1. orthorhombic ordered W0.5Mo0.5Si2 (#74): PBEsol mean atomic volume 13.3 Å³ per atom
2. niobium disilicide, (0001) thin film, about 9 Å thick, with Cr for the outermost Nb: PBEsol work function Φ 4.57 eV
3. monoclinic BaAsBr (#9): PBEsol mean atomic volume 33.2 Å³ per atom
4. tetragonal Co-Cu-Al compound CoCuAl2 (#123): r2SCAN density of states within about 0.2 eV of the Fermi energy 0.276 states/eV per atom, mean Fermi speed 7.493 10⁵ m/s, degree of spin polarisation around E_F 3.71 %, largest local magnetic moment (spin contribution) 0.766 Bohr magnetons
5. α-GeSe (Pnma), sheet, 3 layers: PBEsol E_vac − E_VBM 4.57 eV; vs experiment: GeSe (orthorhombic (GeS-type, Pnma)): ionisation energy = 5.47 eV (photoemission)
6. monoclinic ordered Mg0.5Hg0.5I2 (#11), two-dimensional structure, 1 layer: PBE+D3(BJ) electron affinity (EA) 4.21 eV
7. orthorhombic barium phosphide (Ba3P4) (#43), (010) surface plane, 9.2 Å film: HSE06@PBE electron affinity (EA) 1.87 eV
8. Al3AsSb2 (P3m1), (11-20) surface, 4.2 Å film: PBEsol electron affinity (EA) 3.79 eV
9. Ti2InC MAX phase: PBE density of states within about 0.2 eV of the Fermi energy 0.317 states/eV per atom
10. cubic boron nitride(110) slab (#216), 3.8 Å film: r2SCAN γ_surf 3.24 J m-2
11. CaF2-type cobalt disilicide(111) slab, 9.2 Å film: PBEsol γ_surf 1.78 J m-2
12. Na6CuAgO4 (R-3): PBEsol+U (remark: doubtful) hole effective mass (harmonic mean over directions) 3.106 mₑ
13. hexagonal scandium indium carbide (ScIn3C3) (#187): PET-OMat-S (machine-learned potential) (remark: without LO-TO splitting) highest optical phonon frequency at Γ 508 cm⁻¹
14. orthorhombic indium aluminum phosphide (InAl2P3) (#44), (010) surface plane, 11.9 Å film: PBE+D3(BJ) (remark: doubtful: it includes the strain energy of another functional's geometry) γ_surf 1.16 J m-2
15. trigonal Ge2Sc2Te5 (#164), Vac_Ge^{0}, 36-atom cell: vdW-DF-C09 calculated largest energy gap near the Fermi level 0.800 eV, calculated HOMO-LUMO gap 0.000 eV
16. L12 TiZn3(111) slab, 8.9 Å film: LDA density of states within about 0.2 eV of the Fermi energy 0.817 states/eV per atom
17. tetragonal ordered Ge0.75Si0.25 (#115): SCAN calculated largest energy gap near the Fermi level 0.449 eV, calculated HOMO-LUMO gap 0.449 eV
18. trigonal cobalt dichloride (#164), two-dimensional structure, 1 layer: rev-vdW-DF2 cleaving energy 0.24 J m-2
19. trigonal Ge3C (#156), Vac_C^{0}, 36-atom cell, Ge-rich: PBE (remark: doubtful: it includes the strain energy of another functional's geometry) energy of formation -1.11 eV
20. indium(III) phosphide, (110) thin film, about 10 Å thick, with As for the outermost P: r2SCAN+rVV10 electron affinity (EA) 4.03 eV
21. orthorhombic Cd4ZnS2Se3(100) slab (#44), 8.3 Å film: optB88-vdW E_vac − E_VBM 5.92 eV
22. cubic vanadium monocarbide, Ti_V, 6.25% Ti: r2SCAN density of states within about 0.4 eV of the Fermi energy 0.522 states/eV per atom
23. Nb5Ge3 (Fmmm): PBE density of states within about 0.4 eV of the Fermi energy 0.418 states/eV per atom
24. K2SeS2 (Cmc21): PBE+D4 electron effective mass 0.58 mₑ
25. TiZrO4 (P21/c): PBE mean atomic volume 11.8 Å³ per atom
26. orthorhombic V-Pt-Ni compound VPtNi(010) slab (#44), 9.1 Å film: PBEsol density of states within about 0.2 eV of the Fermi energy 1.336 states/eV per atom
27. tetragonal Cd2SiGeAs4 (#82), As_Cd^{0} (site 1 of 2), 32-atom cell, from the pure elements: r2SCAN energy of formation 2.20 eV
28. tetragonal HfZrGe2S2 (#99): r2SCAN a-axis lattice constant 3.626 Å, unit-cell edge length c 7.997 Å
29. triclinic ordered GeSe1.5S0.5 (#1): HSE06 (remark: doubtful: it includes the strain energy of another functional's geometry) mixing enthalpy with respect to Fdd2 GeSe2 and Fdd2 GeS2 3.846 meV per atom
30. tetragonal lithium orthothiophosphate(100) slab (#121), 5.6 Å film: LDA (remark: doubtful: it includes the strain energy of another functional's geometry) γ_surf 0.59 J m-2
31. monoclinic ordered Ge0.5Si0.5O2(001) slab (#14), 4.7 Å film: vdW-DF-cx calculated VBM–CBM gap 4.09 eV
32. monoclinic YScTaNbO8 (#3): PBE hole effective mass (harmonic mean over directions) 2.312 mₑ